ordered YIn0.5Ga0.5AlN3 [P1], neutral In on the Y site (site 1 of 2), 36-atom supercell by HSEsol => calculated max. energy gap near EF 2.982 eV, calculated HOMO-LUMO gap 2.982 eV
ordered PbZr0.6Ti0.4O3 [Cm] by r2SCANh => calculated max. energy gap near EF 3.808 eV, calculated HOMO-LUMO gap 3.808 eV
ordered WS0.75Se0.75Te0.5 [P3m1], Cl substitutional on Te (site 1 of 2), 1 of 6 replaced by r2SCANh => calculated max. energy gap near EF 0.528 eV, calculated HOMO-LUMO gap 0.000 eV
GaP [I-4m2], Sn substitutional on Ga, 12.5% Sn-doped, under +2.4% (001) epitaxial strain by GGA-PBE => calculated max. energy gap near EF 0.777 eV, calculated HOMO-LUMO gap 0.000 eV; vs experiment: undoped GaP (F-43m): band gap 2.26 eV (300 K)
Si, substitutional As, 1 of 54 replaced by r²SCAN => calculated max. energy gap near EF 0.646 eV, calculated HOMO-LUMO gap 0.000 eV; vs experiment: undoped Si (diamond structure, Fd-3m): band gap 1.1 eV (0 K)
SbSBr [Pnma] by HSE06@PBE => calculated max. energy gap near EF 2.323 eV, calculated HOMO-LUMO gap 2.323 eV; vs experiment: band gap 2.2 eV (single crystal, photoconductivity spectrum)
In2GaAl3N6 [P3m1], P substituting for N (site 4 of 6), 1 in 18 by HSE06@PBE => calculated max. energy gap near EF 2.233 eV, calculated HOMO-LUMO gap 2.233 eV
ordered In0.6Al0.4P0.6As0.4 [Cm], Si substitutional on P (site 1 of 3), Si doping level: 16.7% by r2SCAN+D3(BJ) => calculated max. energy gap near EF 1.240 eV, calculated HOMO-LUMO gap 0.000 eV
ordered Mg0.5Zn0.5O [P3m1] by HSE => calculated max. energy gap near EF 3.239 eV, calculated HOMO-LUMO gap 3.239 eV; vs experiment: Mg0.5Zn0.5O (alloy): band gap 4.5 eV (film, metastable solid solution)
HfGe5N8 [I-4], neutral N vacancy defect (next to 2 Ge and 1 Hf), 28-atom supercell by HSE => calculated max. energy gap near EF 0.912 eV, calculated HOMO-LUMO gap 0.734 eV, M_tot per cell 0.998 μB, maximum spin magnetic moment on a single atom 0.147 μB
InGa2N3 [P3m1], Al substitutional on In (site 2 of 2), 1 of 6 replaced by GGA-PBE => calculated max. energy gap near EF 0.639 eV, calculated HOMO-LUMO gap 0.639 eV
ordered Sc0.6Ga0.2Al0.2N [Cm] by LAK => calculated max. energy gap near EF 1.303 eV, calculated HOMO-LUMO gap 1.303 eV
InGaO3 [P6_3/mmc], neutral In on the Ga site, 30-atom supercell by PBE0@PBE => calculated max. energy gap near EF 3.639 eV, calculated HOMO-LUMO gap 3.639 eV; vs experiment: undoped InGaO3 (β-Ga2O3 type, C2/m): band gap 3.3 eV (approximate)
CaPbF4 [R-3m], Sb substitutional on Pb, in-plane biaxial strain of -1%, (0001) orientation (pseudocubic {111}), 1-in-4 substitution by GGA-PBE => calculated max. energy gap near EF 3.125 eV, calculated HOMO-LUMO gap 0.306 eV
ordered Ge0.75Si0.25 [P3m1] by HSE => calculated max. energy gap near EF 0.654 eV, calculated HOMO-LUMO gap 0.654 eV
CdZn5S3Se3 [P3m1], Ga substitutional on Zn (site 3 of 5), Ga doping level: 5% by HSE => calculated max. energy gap near EF 0.981 eV, calculated HOMO-LUMO gap 0.000 eV